With PBEsol, we obtain for HfZrCN (I-4m2) an average volume per atom of 12 A^3/atom. With OFR2, we obtain for Mn8CN (Fm-3m) an average volume per atom of 11 A^3/atom. With Stillinger-Weber (force field), we obtain for Hg2Cd6Se5Te3 (P3m1) (remark: without LO-TO splitting) a maximum zone-center phonon frequency (no LO-TO splitting) of 247 cm⁻¹. With TM, we obtain for Hf3CN2 (P-62m) a ΔEf of -1.1 eV/atom. With r²SCAN, we obtain for Rb2SnHg2Te4 (C2/m) (remark: doubtful) a harmonic average of the effective mass of holes over crystal directions of 0.721 m0. With DSH, we obtain for B8 MgTe ([1-100]–[11-20] shear strain: +1.5%) a theoretical bandgap energy of 1.7 eV. In experiments on unstrained MgTe (F-43m), the band gap is 3.5 eV (quoted in the Experimental column of Table 1). With PET-OMat-S (machine-learned potential), we obtain for IrRh2Al3 (Cmmm) a ΔEf of -1.0 eV/atom. With r²SCAN, we obtain for WP2 (Cmc21) (-2% biaxial strain parallel to (001)) an average volume per atom of 14 A^3/atom. Measurements on unstrained WP2 (Cmc21) find a volume of 14.64 Å³/atom (diffraction). With PET-OMAD-S (machine-learned potential), we obtain for GeSi3 (Cmcm) (remark: without LO-TO splitting) a maximum zone-center phonon frequency (no LO-TO splitting) of 483 cm⁻¹. Experiment gives Si0.75Ge0.25 (diamond-type random alloy, Fd-3m) a highest zone-centre phonon of 502 cm⁻¹ (film, 300 K, Raman scattering). With r²SCAN, we obtain for Cu2Zr2Si2AsP (P4mm) a cell parameter a of 3.614 Å, a lattice parameter c of 9.618 Å, a theoretical density of 6.235 g/cc and an average nearest-neighbor distance of 2.535 Å. Calculations on Y2La3Mg (P4/mmm) (uniaxial strain ε = -1.5% along [110]) with optB88-vdW yield a theoretical bandgap energy of 0.0 eV. With r²SCAN, we obtain for Ta2TiSi2 (P4/mbm) a ΔEf of -0.7 eV/atom. With SevenNet-l3i5 (machine-learned potential), we obtain for Cu4RhPtMg2 (I4/mmm) an average volume per atom of 14 A^3/atom. Calculations on AuPSeS (P1) with HSE12 yield a harmonic average of the effective mass of holes over crystal directions of 0.634 m0. With r²SCAN, we obtain for MgZrIrIn (F-43m) (+1.5% uniaxial strain along [110]) a theoretical Eg (direct) of 1.493 eV. Calculations on Zn3HgTe4 (Pmm2) with PBEsol yield a harmonic average of the effective mass of holes over crystal directions of 0.128 m0, a G_VRH of 21.05 GPa, a VRH-averaged elastic modulus E of 55.09 GPa, a polycrystalline Poisson's ratio ν (Hill average) of 0.309, a polycrystalline longitudinal elastic wave velocity vl of 3.446 km/s and a speed of sound (shear waves, polycrystal) of 1.813 km/s. Calculations on kesterite ZnCu2GeS4 (+1% biaxial strain parallel to (100)) with HSE06 (remark: without LO-TO splitting) yield a maximum zone-center phonon frequency (no LO-TO splitting) of 379 cm⁻¹. Calculations on Nb3HfCN3 (I4mm) with r²SCAN+D3(BJ) yield a near-Fermi-level density of states (DOS, window half-width ≈ 0.2 eV) of 0.451 states/eV per atom. Calculations on HfTaRh2 (P-1) with PBEsol yield a B0 of 212 GPa. With PBEsol, we obtain for HfNbCN (R3m) (remark: without LO-TO splitting) a maximum zone-center phonon frequency (no LO-TO splitting) of 650 cm⁻¹. Calculations on SnTi2Ca2SiO10 (C2) with HSE06 yield a highest Gamma-point phonon wavenumber of the calculated cell of 942.2 cm⁻¹. With PET-OMat-S (machine-learned potential), we obtain for Zr3Hf3Ge2Si (P-62m) an elastic stiffness c44 of 82.28 GPa, a highest Gamma-point phonon wavenumber of the calculated cell of 414.0 cm⁻¹, a polycrystalline Poisson's ratio ν (Hill average) of 0.278, a polycrystalline longitudinal elastic wave velocity vl of 4.816 km/s, a speed of sound (shear waves, polycrystal) of 2.671 km/s and a ΘD (elastic) of 327.6 K. With r²SCAN, we obtain for Cu8NiCo3 (P-3m1) a near-Fermi-level density of states (DOS, window half-width ≈ 0.4 eV) of 0.547 states/eV per atom, a degree of spin polarisation around EF of -43.84 % and a largest atomic spin magnetic moment of 1.932 μ_B. Calculations on GaSb (R-3m) with PBEsol yield a ΔEf of 0.0 eV/atom. Experiment gives GaSb (F-43m) a formation enthalpy of -41.8 kJ/mol (298 K). Calculations on Zr2SbS (R3m) (at the lattice parameters of Ti2SbS) with PBEsol yield an intrinsic resistivity at 300 K of 16 uOhm cm. Calculations on CrSn2 (P6222) with PBEsol (remark: not the ground state) yield a B0 of 65 GPa. Calculations on CaBa4Te5 (R-3m) (at the lattice parameters of Ba4SrTe5) with TASK yield a theoretical bandgap energy of 3.0 eV. With HSE06, we obtain for Al2BaH2 (P-3m1) an average volume per atom of 18 A^3/atom. With rVV10, we obtain for In2Br4ICl (Cm) a G_VRH of 8.35 GPa, a VRH-averaged elastic modulus E of 21.55 GPa and a polycrystalline Poisson's ratio ν (Hill average) of 0.290. With PBEsol, we obtain for IrZrLiGe (F-43m) a lowest zone-centre optic mode frequency (negative when imaginary) of 161.5 cm⁻¹, a mean clamped-ion dielectric constant of 17.33, a long-wavelength index of refraction (isotropic average) of 4.162 and a ne − no of 0.000. Calculations on La4Mg3Ga (R-3m) (-1.5% uniaxial strain along [1-100]) with PBEsol yield a lowest zone-centre optic mode frequency (negative when imaginary) of 65.50 cm⁻¹. Calculations on HgZnS2 (P3m1) with PBEsol+U+D4 yield an elastic stiffness c33 of 132.7 GPa, an elastic stiffness c44 of 18.40 GPa, a polycrystalline Poisson's ratio ν (Hill average) of 0.361, a polycrystalline longitudinal elastic wave velocity vl of 3.950 km/s, a speed of sound (shear waves, polycrystal) of 1.842 km/s and a ΘD (elastic) of 221.0 K.